Calculated properties

| Compound | Space group | Case | Method | Remark | Result | observed |
|---|---|---|---|---|---|---|
| AlN | - | +1% uniaxial strain along [0001] | DFT (PBEsol) | - | calculated smallest direct gap 4.116 eV | unstrained AlN (wurtzite, P63mc): band gap = 6.1 eV (0 K) |
| tetragonal Al3BN2P2 | P-4m2 | - | r²SCANh | - | calculated smallest direct gap 1.327 eV | - |
| 1T-SnSe2 | - | +2.25% uniaxial strain along [1-100], other dimensions held | QSGW | - | calculated smallest direct gap 1.913 eV | unstrained SnSe2 (CdI2 type, P-3m1): smallest direct gap = 1.97 eV (single crystal, 77 K, allowed direct transitions, optical absorption edge) |
| rhombohedral HfSnPtSe6 | R3 | at 1.5 GPa | HSE06+D3(BJ) | - | calculated smallest direct gap 1.635 eV | - |
| ZnSe | - | +3% uniaxial strain along [111] | DSH | - | calculated smallest direct gap 2.650 eV | unstrained ZnSe (F-43m): band gap = 2.7 eV (bulk) |
| rhombohedral K2LiSb | R3m | - | revPBE0 | - | calculated smallest direct gap 1.931 eV | - |
| monoclinic Sc2O3 | - | +0.75% uniaxial strain along [001] | r²SCAN+rVV10 | - | calculated smallest direct gap 4.286 eV | unstrained Sc2O3 (cubic, Ia-3): band gap = 6.0 eV |
| LiLa2AuO2Te2 | P-4m2 | +0.75% biaxial strain in the (001) plane | HSE06 hybrid DFT | - | calculated smallest direct gap 2.198 eV; energy relative to the unstrained cell 0.771 meV/atom; mean in-plane stress, positive in tension 0.912 GPa | - |
| trigonal GaAl2As3 | P3m1 | on the lattice of InAl2As3 | HSE06 hybrid DFT | - | calculated smallest direct gap 1.503 eV | - |
| rhombohedral B6P | R-3m | - | HSEsol | - | calculated smallest direct gap 3.421 eV | - |
| monoclinic ordered K1.5Na0.5ZnSe2 | Cm | - | RS-DDH | - | calculated smallest direct gap 3.638 eV | - |
| cubic antiperovskite Sr3SnO | - | - | HSE06 hybrid DFT | - | calculated smallest direct gap 0.179 eV | - |
| tetragonal ordered BaHf0.5Zr0.5O3 | P4/mmm | -2.4% biaxial strain in the (001) plane | DFT (PBEsol) | - | calculated smallest direct gap 3.374 eV | - |
| trigonal ordered In0.125Al0.875N | P3m1 | - | HISS+SOC | - | calculated smallest direct gap 3.301 eV | - |
| monoclinic Sn5PbAs6 | Cm | on the lattice of Sn5GeAs6 | HSE06+D3(BJ) | - | calculated smallest direct gap 0.498 eV | - |
| BaSr2Al4O9 | R-3m | - | revM06 | - | calculated smallest direct gap 6.869 eV | - |
| MgO | - | -1% uniaxial strain along [001] | HSE06 hybrid DFT | - | calculated smallest direct gap 6.637 eV | unstrained MgO (cubic, Fm-3m): band gap = 7.5 eV |
| rhombohedral KTlPb2Cl6 | R3 | - | DFT-LDA | - | calculated smallest direct gap 2.925 eV | - |
| monoclinic ordered Hg0.5Zn0.5Se | Cm | at 2 GPa | evGW@r²SCAN | - | calculated smallest direct gap 0.999 eV | - |
| tetragonal Ag2ScBO4 | I-4 | - | DFT-LDA | - | calculated smallest direct gap 1.297 eV | - |
| tetragonal MgInAlTe4 | I-4 | +1% uniaxial strain along [100] | HSE06 hybrid DFT | - | calculated smallest direct gap 2.386 eV | - |
| tetragonal CuInI4 | I-4 | - | HSE06 hybrid DFT | - | calculated smallest direct gap 2.434 eV | - |
| Lu2Sc3AgSe8 | R3m | - | DD-RSH-CAM+SOC | - | calculated smallest direct gap 2.583 eV | - |
| monoclinic MgBe2SeS2 | Cc | +2.4% uniaxial strain along [001], other dimensions held | r²SCAN+D4 | - | calculated smallest direct gap 3.566 eV | - |
| chalcostibite CuSbS2 | - | - | mBEEF | - | calculated smallest direct gap 1.003 eV | smallest direct gap = 1.41 eV (orthorhombic chalcostibite, powder, UV-VIS-NIR diffuse reflectance) |
| rhombohedral RbScSe2 | R-3m | - | GW (G0W0@PBEsol) | - | calculated smallest direct gap 3.429 eV | - |
| orthorhombic CdB2O4 | Cccm | +1.6% uniaxial strain along [100] | PBEsol0+SOC | - | calculated smallest direct gap 5.588 eV | - |
| CdZn3S3Se | R3m | - | SCAN | - | calculated smallest direct gap 1.672 eV | - |
| tetragonal KNbO3 | - | -1.5% uniaxial strain along [001] | HSE06 hybrid DFT | - | calculated smallest direct gap 3.862 eV | - |
| triclinic Cs2Ag2ZrS3Se | P1 | - | HSE06 hybrid DFT | - | calculated smallest direct gap 3.488 eV | - |
| triclinic Ge4RuP4 | P1 | +3% biaxial strain in the (001) plane | HSE06 hybrid DFT | - | calculated smallest direct gap 1.793 eV; energy relative to the unstrained cell 22.55 meV/atom; mean in-plane stress, positive in tension 6.396 GPa | - |
| RbKCd2Sb2 | P-3m1 | - | DFT (PBEsol) | doubtful: the gap is so narrow that the bands may be crossed or inverted | calculated smallest direct gap 0.107 eV | - |